{"formula": "pyrope (Mg₃Al₂Si₃O₁₂)", "xc": "PBE", "incompressibility [GPa]": 156, "lab value": "bulk modulus 169.3 GPa (isothermal)"}
{"formula": "NiNb2O6", "sg": "Pbcn", "xc": "AM05", "cell parameter a [Å]": 13.950, "b [Å]": 5.656, "lattice parameter c [Å]": 4.996, "lab value": "a = 14.023, b = 5.677, c = 5.018 Å (columbite, orthorhombic, 300 K, Pbcn setting, powder XRD, on the paper's own axes)"}
{"formula": "alpha-KHF₂", "sg": "I4/mcm, no. 140", "xc": "PBEsol", "computed band gap [eV]": 7.07}
{"formula": "rutile (TiO₂)", "xc": "HSE06", "incompressibility [GPa]": 241, "lab value": "bulk modulus 215 GPa (rutile)"}
{"formula": "demicheleite-(Cl) (BiSCl)", "sg": "Pnma", "xc": "r²SCAN", "computed band gap [eV]": 2.26, "lab value": "band gap 1.89 eV (SbSI type)"}
{"formula": "orthorhombic LiGaS₂", "xc": "r²SCAN", "formation energy per atom [eV atom⁻¹]": -1.19}
{"formula": "Heusler Pd₂TiIn", "xc": "r²SCANh", "net spin moment [μ_B/atom]": 0.17}
{"formula": "rhombohedral Sb₂Te₃", "xc": "r²SCAN+rVV10, Reuss's bound, as under hydrostatic pressure", "incompressibility [GPa]": 28, "lab value": "bulk modulus 40 GPa (equation of state with B' = 4.0)"}
{"formula": "Rb₂CO₃", "sg": "P2₁/c, no. 14", "xc": "LDA", "volume [Å3/atom]": 16.3, "lab value": "volume 17.98 Å³/atom (diffraction)"}
{"formula": "eitelite Na₂Mg(CO₃)₂", "xc": "BLYP", "single-crystal elastic constant C33 [GPa]": 84.8, "single-crystal elastic constant C44 [GPa]": 16.1, "single-crystal elastic constant C66 [GPa]": 57.6}
{"formula": "URu₂Si₂", "sg": "I4/mmm, no. 139", "xc": "BEEF-vdW", "spin magnetic moment of U [μ_B]": 2.14, "lab value": "ordered moment 0.03 μB (for U, low temperature ordered moment)"}
{"formula": "B1 PbS", "xc": "revTPSS", "isotropic shear modulus [GPa]": 30.0, "E (polycrystalline average) [GPa]": 76.5, "aggregate Poisson's ratio": 0.276, "single-crystal elastic constant C11 [GPa]": 141, "single-crystal elastic constant C12 [GPa]": 14.9, "single-crystal elastic constant C13 [GPa]": 14.9, "lab value": "shear modulus 32.6 GPa (galena, isotropic mean value for mineral), Young's modulus 68.95 GPa (polycrystal, resonant ultrasound spectroscopy), Poisson's ratio 0.267 (treated as isotropic solid), C11 127 GPa (rock salt, 300 K), C12 28.9 GPa (galena, 298 K)"}
{"formula": "TlPbI3", "sg": "Cmcm", "case": "on the r2SCAN+rVV10 structure", "xc": "an optimally tuned hybrid with spin-orbit coupling", "computed smallest valence-to-conduction band separation at the same k-point [eV]": 2.51, "lab value": "band gap 2.3 eV"}
{"formula": "wurtzite AlN", "sg": "P6₃mc, no. 186", "case": "with r2SCAN cell and atomic positions", "xc": "B3LYP", "computed band gap [eV]": 6.22, "lab value": "band gap 6.28 eV (hexagonal, 0 K)"}
{"formula": "hexagonal Laves phase CaMg₂", "xc": "PET-OMATPES (a learned potential that was trained on r²SCAN), at its own relaxed structure and not DFT's", "volume [Å3/atom]": 28.2, "lab value": "volume 28.62 Å³/atom (diffraction)"}
{"formula": "A15 V3Ga", "sg": "Pm-3n", "xc": "rVV10", "volume [Å3/atom]": 13.8}